Calculations on CuPd2Al4 (Cmmm) with rev-vdW-DF2 yield a near-Fermi-level density of states (DOS, window half-width ≈ 0.2 eV) of 0.278 states/eV per atom.
Calculations on rock-salt MgO with optB88-vdW yield a calculated band gap Eg of 4.51 eV. When MgO (Fm-3m) is measured, the band gap is 7.83 eV (rock salt).
With DFT-PBEsol, we obtain for wurtzite BeTe (+1.5% biaxial strain in the (11-20) plane) a V/N of 22.6 Å^3/atom.
With DFT-r2SCAN, we obtain for SnSTe (F-43m) (remark: without LO-TO splitting) a highest phonon wavenumber at q = 0 (without LO–TO splitting) of 300 cm-1.